First-principles data

We ran DFT-PBEsol on C1 Hf2 N1 (R$\bar{3}$m) and found that its lattice constant a is 3.224 Å, its lattice parameter c is 15.79 Å, its density is 13.43 g/cm^3 and its mean distance to the closest neighbouring atom is 2.274 Å.
When C1 N1 Na1 O1 (R3m) (P = 7.5 GPa) is calculated with DFT (r2SCAN), the lattice constant a is 3.274 Å, the lattice parameter c is 15.01 Å, the density is 2.324 g/cm^3, the mean distance to the closest neighbouring atom is 1.466 Å, the shortest C–neighbor distance in the first coordination shell is 1.178 Å and the distance from carbon to the furthest atom in its first coordination sphere is 1.221 Å. In the lab, C1 N1 Na1 O1 (F5_1 type, R3m) at ambient pressure shows a density of 1.937 g/cm³. In the lab, C1 N1 Na1 O1 (R3m) at ambient pressure shows a = 3.576, c = 15.1 Å.
When Al2 As1 P1 (R$\bar{3}$m) is calculated with DFT-PBEsol, the lattice constant a is 3.605 Å, the lattice parameter c is 18.12 Å, the density is 3.906 g/cm^3 and the mean distance to the closest neighbouring atom is 2.547 Å.
We ran DFT-PBEsol on osmium (P6$_{3}$/mmc) (P = 1.5 GPa) and found that its lattice constant a is 2.725 Å, its lattice parameter c is 4.306 Å, its density is 22.82 g/cm^3, its mean distance to the closest neighbouring atom is 2.666 Å, its shortest Os–neighbor distance in the first coordination shell is 2.666 Å and its distance from osmium to the furthest atom in its first coordination sphere is 2.725 Å. In the lab, Os (hexagonal, P63/mmc) at ambient pressure shows a = 2.74, c = 4.33 Å and a density of 22.5 g/cm³.
We ran DFT-PBEsol on dolomite CaMgC$_{2}$O$_{6}$ (R$\bar{3}$) ((0001) biaxial strain, ε = -2%) and found that its lattice constant a is 4.722 Å, its lattice parameter c is 16.22 Å, its density is 2.933 g/cm^3, its mean distance to the closest neighbouring atom is 1.473 Å, its shortest Mg–neighbor distance in the first coordination shell is 2.061 Å and its distance from magnesium to the furthest atom in its first coordination sphere is 2.061 Å. In experiments on unstrained CaMgC2O6 (dolomite, R-3), a = 4.81, c = 16.01 Å and the density is 2.85 g/cm³.
We ran DFT-PBEsol on Li1 S2 Sc1 (R$\bar{3}$m) (uniaxial [1$\bar{1}$00] strain of +1.5%) and found that its lattice constant a is 3.685 Å, its lattice parameter c is 17.92 Å, its density is 2.768 g/cm^3, its mean distance to the closest neighbouring atom is 2.571 Å, its shortest S–neighbor distance in the first coordination shell is 2.558 Å and its distance from sulfur to the furthest atom in its first coordination sphere is 2.640 Å. In experiments on unstrained Li1 S2 Sc1 (R-3m), a = 3.687 Å (powder diffraction).
We ran DFT-PBEsol on delafossite CuGaO2 (R-3m) (-1.2% biaxial strain in the (0001) plane) and found that its lattice constant a is 2.938 Å, its lattice parameter c is 17.23 Å, its density is 6.391 g/cm^3, its mean distance to the closest neighbouring atom is 1.880 Å, its shortest Ga–neighbor distance in the first coordination shell is 1.982 Å and its distance from gallium to the furthest atom in its first coordination sphere is 1.982 Å. In experiments on unstrained CuGaO2 (R-3m), the density is 6.034 g/cm³ (X-ray). In experiments on unstrained CuGaO2 (delafossite, R-3m), a = 2.977, c = 17.171 Å.
We ran DFT-PBEsol on hexagonal close-packed zinc metal (P = 10 GPa) and found that its lattice constant a is 2.638 Å, its lattice parameter c is 4.235 Å, its density is 8.506 g/cm^3, its mean distance to the closest neighbouring atom is 2.608 Å, its shortest Zn–neighbor distance in the first coordination shell is 2.608 Å and its distance from zinc to the furthest atom in its first coordination sphere is 2.638 Å. Experiment gives Zn (P63/mmc) at ambient pressure a = 2.665, c = 4.947 Å (293 K). Experiment gives Zn (hexagonal close-packed, P63/mmc) at ambient pressure a density of 7.14 g/cm³.